DFT results

With r2SCAN meta-GGA, we obtain for zircon-type hafnium orthosilicate (-1.5% equibiaxial strain in (001)) a lowest optical phonon at the zone centre (negative if imaginary) of 125.6 cm⁻¹, a mean lattice thermal conductivity at 300 K of 21.59 W/(m K), a lattice thermal conductivity across the c axis at 300 K of 21.56 W/(m K), a lattice thermal conductivity along the c axis at 300 K of 21.66 W/(m K) and a mean lattice thermal conductivity at 300 K with a single isotope of each element of 21.74 W/(m K). When unstrained HfSiO4 (I41/amd) is measured, the thermal conductivity is 13.3 W/(m K) (polycrystal, 97.6% dense, 303 K, laser flash and hot disk) and the thermal conductivity is 11 W/(m K) (polycrystal, 295 K).
With DFT (PBEsol), we obtain for Al4NPAs2 in #6 a lowest optical phonon at the zone centre (negative if imaginary) of 76.38 cm⁻¹.
With r2SCAN meta-GGA, we obtain for cobalt distannide (CoSn2) in #140 (ε_[110] = +3%, uniaxial) a lowest optical phonon at the zone centre (negative if imaginary) of 95.59 cm⁻¹.
With GFN1-xTB (tight binding), we obtain for In3BP4 in #38 a lowest optical phonon at the zone centre (negative if imaginary) of -150.0 cm⁻¹.
Calculations on Cd3HgSe4 in #215 with r2SCAN meta-GGA yield a lowest optical phonon at the zone centre (negative if imaginary) of 26.40 cm⁻¹.
Calculations on SrPbSO6 in #149 (with the lattice vectors of CaPbSO6) with vdW-DF2 yield a lowest optical phonon at the zone centre (negative if imaginary) of -47.00 cm⁻¹.
With HSE06 hybrid DFT, we obtain for CdZn4Se2Te3 in #160 (ε_[1-100] = -2%, uniaxial) a lowest optical phonon at the zone centre (negative if imaginary) of 26.77 cm⁻¹.
Calculations on ZrIr2Ni in #123 with DFT-LDA yield a lowest optical phonon at the zone centre (negative if imaginary) of 143.2 cm⁻¹.
Calculations on BaCaPBr in #166 with DFT (PBEsol) yield a lowest optical phonon at the zone centre (negative if imaginary) of 46.56 cm⁻¹, a mean electronic relative permittivity of 5.247, a mean lattice thermal conductivity at 300 K of 0.862 W/(m K), a lattice thermal conductivity across the c axis at 300 K of 0.954 W/(m K), a lattice thermal conductivity along the c axis at 300 K of 0.679 W/(m K) and a mean lattice thermal conductivity at 300 K with a single isotope of each element of 0.865 W/(m K).
With DFT-LDA, we obtain for carbon dioxide (CO2) in #136 (at 4 GPa) a lowest optical phonon at the zone centre (negative if imaginary) of 152.6 cm⁻¹.
Calculations on SiBiSe3 in #162 (with the lattice vectors of SiBiTe3) with r2SCAN+D3(BJ) yield a lowest optical phonon at the zone centre (negative if imaginary) of 22.94 cm⁻¹.
Calculations on Zn2SSe in #115 (at 1.5 GPa) with HSE06 hybrid DFT yield a lowest optical phonon at the zone centre (negative if imaginary) of 63.13 cm⁻¹.